## Y2CF (R-3m, rhombohedral)
optB88-vdW results
cell volume per atom: 16.2 Å3/atom

## Cd4Zn2Se3S3 (Pc, monoclinic), m/n superlattice, m = 2, n = 2
PBEsol results
cell volume per atom: 24.4 Å3/atom

## PtS2, isolated sheet, bilayer, 180° twist, S on top of S
PBE+D3(BJ) results
electron affinity χ: 4.65 eV

## CaCl2, sheet
PET-OMAD-S+D3(BJ) (machine-learned potential) results
formation energy: -2.47 eV atom⁻¹

## Cd2Sn2SSe2Te (Pmm2, orthorhombic), m/n superlattice, m = 4, n = 4
MACE-MPA-0 (machine-learned potential) results
formation energy: -0.41 eV atom⁻¹

## hexagonal InGaO3 (P63/mmc, hexagonal)
MACE-MPA-0+D3(BJ) (machine-learned potential) results
cell volume per atom: 11.8 Å3/atom
experimental value: volume 11.42 Å³/atom (diffraction)

## NbAs (I41md, tetragonal)
PBE results
theoretical bandgap: 0.00 eV
experimental value: band gap 0 eV (metallic, no gap)

## BaCaNb2O6 (Amm2)
r2SCAN results
theoretical bandgap: 0.00 eV

## CdNiO2 (P3m1, trigonal)
PBE results
remark: doubtful: it includes the strain energy of another functional's geometry
formation energy: -0.62 eV atom⁻¹

## CdHgSe2 (P3m1, trigonal), m/n superlattice, m = 4, n = 4
PBEsol results
cell volume per atom: 28.6 Å3/atom

## Cu3TeSe (P4mm, tetragonal), m/n superlattice, m = 1, n = 1
PET-OMat-S (machine-learned potential) results
Voigt–Reuss–Hill shear modulus: 24.34 GPa
Young's modulus (Voigt–Reuss–Hill average): 65.41 GPa
elastic stiffness constant C11: 113.2 GPa
elastic stiffness constant C12: 47.69 GPa
elastic stiffness constant C13: 51.27 GPa
elastic stiffness constant C33: 101.5 GPa

## Mg3S2Se (P-3m1, trigonal)
PBE results
orientationally averaged effective hole mass (harmonic average): 0.457 m0

## Bi2Te3, isolated sheet, parallel bilayer, Te-on-Bi stacking
r2SCAN+D3(BJ) results
electron affinity χ: 4.23 eV

## InGaS2, isolated sheet
HSE06@PBE results
theoretical minimum direct band gap: 2.902 eV

## SnSiO4 (Pmn21, orthorhombic)
PBEsol results
cell volume per atom: 9.9 Å3/atom

## Co3Si2 (P-6m2, hexagonal)
PBEsol results
average DOS within approximately ±0.4 eV of the Fermi level: 0.999 states/eV per atom
spin polarisation near the Fermi level: -25.63 %
highest spin magnetic moment among all atomic sites: 0.505 Bohr magnetons